First-principles data

Compound & Space group & measured & Method & Remark & B/G ratio & Speed of sound (longitudinal) [km/s] & S-wave velocity V$_S$ [km/s] & Average acoustic velocity [km/s] & Debye temperature θ$_D$ [K] & Glass limit of κ$_{lat}$ [W m⁻¹ K⁻¹] \\
\hline
Hf$_2$Fe$_2$RhIrAl$_2$ & #115 & - & DFT-r2SCAN & - & 1.67 & 5.63 & 3.25 & 3.61 & 441 & 1.1 \\
ZrNiRuAl & #216 & - & DFT-r2SCAN & metallic, and in good metals electrons carry most of the heat & 2.78 & 5.81 & 2.86 & 3.21 & 389 & 1.1 \\
Ni (nickel) & #166 & Ni (Fm-3m): longitudinal speed of sound = 5850 m/s, transverse speed of sound = 3 km/s (isotropic), mean speed of sound = 3.367 km/s (Debye average of CRC Handbook measured speeds); Ni (phase not stated): Debye temperature = 450 K (low temperature limit) & DFT-r2SCAN & metallic, and in good metals electrons carry most of the heat & 2.09 & 6.15 & 3.33 & 3.71 & 504 & 1.5 \\
Zr5TiIr6 & C2/m & - & DFT-r2SCAN & metallic, and in good metals electrons carry most of the heat & 2.81 & 4.82 & 2.37 & 2.66 & 304 & 0.78 \\
Zr$_3$Fe$_4$As$_4$ & #6 & - & DFT-r2SCAN & metallic, and in good metals electrons carry most of the heat & 1.89 & 5.32 & 2.97 & 3.30 & 383 & 0.95 \\
Sc$_3$Ni$_4$Zn$_2$ & #12 & - & DFT-r2SCAN & metallic, and in good metals electrons carry most of the heat & 3.11 & 5.15 & 2.44 & 2.75 & 330 & 0.91 \\
ordered Cd$_{0.5}$Zn$_{0.5}$Te & #122 & - & r2SCAN+rVV10 & - & 2.54 & 3.53 & 1.79 & 2.01 & 190 & 0.40 \\
MoFePt$_4$ & #12 & - & DFT-r2SCAN & metallic, and in good metals electrons carry most of the heat & 2.33 & 4.84 & 2.53 & 2.83 & 343 & 0.91 \\